## BaLaKF6 [P3]
r2SCAN results
remark: doubtful
m_h* (harmonic average over directions): 2.277 m_e
VRH shear modulus G: 28.14 GPa
E_Hill: 73.43 GPa
elastic stiffness constant C11: 98.72 GPa
elastic stiffness constant C12: 49.32 GPa

## SnGe [P3m1], at 1.5 GPa
LDA results
lowest optical phonon frequency at Γ (imaginary shown as negative): 37.19 1/cm

## Ba2SrCaTe4 [I4/mmm]
LDA results
theoretical band gap: 1.51 eV

## Ag2VPO6 [C2/m], at 8 GPa
r2SCAN results
longest P–neighbour distance in the first coordination sphere: 1.538 angstrom
relative volume change: -8.574 %

## GaAlSrGe2O8 [P3]
r2SCAN results
ΔH_f: -2.42 eV per atom

## CsCl-type PdMn, biaxially strained by +2.4% in the (001) plane
MACE-MPA-0 (machine-learned potential) results
remark: not the ground state
volume: 15.4 Å³ per atom
measured: unstrained PdMn (Pm-3m): volume = 15.63 Å³/atom (diffraction)

## NbTl2RbSe4 [I-42m]
PBEsol results
theoretical E_g^dir: 1.841 eV

## GaMnRu2 [Fm-3m], at the lattice parameters of Co2MnGa
r2SCAN results
lowest optical phonon frequency at Γ (imaginary shown as negative): 296.6 1/cm

## Ag4Au3 [Immm], +1.2% [010] uniaxial strain
EAM (force field) results
strain energy E_s: 0.392 meV/atom
uniaxial stress (tension positive): 0.628 GPa

## MgGeSe3 [R-3]
LDA results
theoretical band gap: 0.00 eV

## Ag5Sr [P6/mmm]
PBEsol results
lowest optical phonon frequency at Γ (imaginary shown as negative): 50.00 1/cm

## bcc V, relaxed from bcc
r2SCAN results
volume: 13.3 Å³ per atom
measured: volume = 13.83 Å³/atom (diffraction)

## Ba4Zr3PbO12 [Im-3m], -1.6% uniaxial strain along [111]
r²SCAN+rVV10 results
theoretical E_g^dir: 3.042 eV

## AlGaZn3O6 [R3m]
MACE-MPA-0 (machine-learned potential) results
bulk elastic modulus: 159 GPa

## LiCa2SrBa [P4/mmm]
r²SCAN+SOC results
density of electronic states g(E) within roughly 0.2 eV on either side of the Fermi level: 1.291 states/eV per atom

## TiSiTaC3 [Imm2]
mBEEF results
remark: doubtful: it includes the strain energy of another functional's geometry
ΔH_f: -0.18 eV per atom